K2ScTlI6 (space group R3) by r²SCAN -> mean atomic volume 45.3 A^3/atom
chalcopyrite cadmium silicon diarsenide by GGA-PBEsol -> mean atomic volume 23.7 A^3/atom
AgAuIn$_{2}$O$_{4}$ (space group P$\bar{6}$m2, No. 187), under 4 GPa pressure by GGA-PBEsol -> mean atomic volume 14.2 A^3/atom
AgAl$_{6}$CuW$_{4}$ (space group C2/m, No. 12) by DFT-LDA -> mean atomic volume 14.5 A^3/atom
α-silver gallate (space group R$\bar{3}$m, No. 166) by PBEsol+D3(BJ) -> mean atomic volume 11.7 A^3/atom [experimental value: AgGaO2 (Pna21): volume = 13.59 Å³/atom (293 K, diffraction)]
BIn$_{3}$N$_{4}$ (space group P$\bar{4}$3m, No. 215), under 6 GPa pressure by vdW-DF3-opt2 -> mean atomic volume 12.1 A^3/atom
RuW (space group Pmma, No. 51) by vdW-DF2 -> mean atomic volume 16.0 A^3/atom
CsNaC2 (space group Pmmn) by rMS-RPBEl -> mean atomic volume 25.7 A^3/atom
ordered CdGeP$_{0.5}$Sb$_{0.5}$As (space group C2, No. 5) by MS0 -> mean atomic volume 25.9 A^3/atom
ordered CuGa$_{0.5}$Al$_{0.5}$S$_{2}$ (space group I$\bar{4}$2m, No. 121) by DFT-LDA -> mean atomic volume 17.8 A^3/atom
Ti2Si3 (space group Fdd2) by PET-OMAD-S (machine-learned potential) -> mean atomic volume 13.8 A^3/atom
ordered Mg$_{0.25}$Cd$_{0.75}$S$_{0.75}$Te$_{0.25}$ (space group Pmn2$_{1}$, No. 31) by MACE-MPA-0 (machine-learned potential) -> mean atomic volume 27.8 A^3/atom
Pd2Ga3 (space group P-3m1) by HSE -> mean atomic volume 16.3 A^3/atom
ordered AlP$_{0.5}$Sb$_{0.5}$ (space group Cm, No. 8) by GGA-PBEsol -> mean atomic volume 24.4 A^3/atom
Ca$_{2}$GaPd$_{3}$ (space group R$\bar{3}$m, No. 166) by GGA-PBEsol -> mean atomic volume 18.3 A^3/atom
CGe$_{9}$ (space group R3m, No. 160), ε_[0001] = +1.6%, uniaxial by r²SCAN -> mean atomic volume 20.9 A^3/atom
Ag$_{3}$Al$_{2}$InZr$_{6}$ (space group Cmmm, No. 65) by SG4 -> mean atomic volume 19.3 A^3/atom
C$_{4}$Hf$_{3}$Mg (space group Pm$\bar{3}$m, No. 221) by WC -> mean atomic volume 12.3 A^3/atom
tetranickel nitride (Ni$_{4}$N) (space group Pm$\bar{3}$m, No. 221), (001) plane strained biaxially by -1.2% by MS-B86bl -> mean atomic volume 10.0 A^3/atom
NbNi$_{3}$ (space group Fmmm, No. 69) by r²SCAN -> mean atomic volume 12.1 A^3/atom [experimental value: NbNi3 (Pmmn): volume = 12.44 Å³/atom (diffraction)]
TaAu3 (space group P63/mmc) by r²SCAN -> mean atomic volume 17.5 A^3/atom
ordered Zn$_{0.75}$Cd$_{0.25}$Sb$_{2}$ (space group P1, No. 1) by GGA-PBEsol -> mean atomic volume 31.6 A^3/atom
BaBO3 (space group P1) by GGA-PBEsol -> mean atomic volume 15.5 A^3/atom
AlCuTe$_{4}$Zn$_{2}$ (space group I$\bar{4}$2m, No. 121) by GGA-PBEsol -> mean atomic volume 27.4 A^3/atom
Hg3SSeTe (space group Imm2) by Stillinger-Weber (force field) -> mean atomic volume 28.8 A^3/atom
TaRuSb (space group F-43m) by LAK -> mean atomic volume 20.1 A^3/atom
S$_{3}$SeTiW (space group P3m1, No. 156) by r2SCAN+D3(BJ) -> mean atomic volume 19.1 A^3/atom
PtAu5 (space group Cmmm), -2.4% biaxial strain in the (100) plane by r²SCAN -> mean atomic volume 16.9 A^3/atom
IrLa$_{2}$Ni$_{2}$ (space group Immm, No. 71) by r²SCAN -> mean atomic volume 19.7 A^3/atom
Pb$_{4}$S$_{3}$Se$_{2}$Sn (space group Imm2, No. 44), (100) plane strained biaxially by -3% by SevenNet-l3i5 (machine-learned potential) -> mean atomic volume 26.9 A^3/atom
In3Ga3AlAs7 (space group R3m) by r²SCAN -> mean atomic volume 25.2 A^3/atom
Ba$_{2}$O$_{5}$Y$_{2}$ (space group Ima2, No. 46) by GGA-PBEsol -> mean atomic volume 18.1 A^3/atom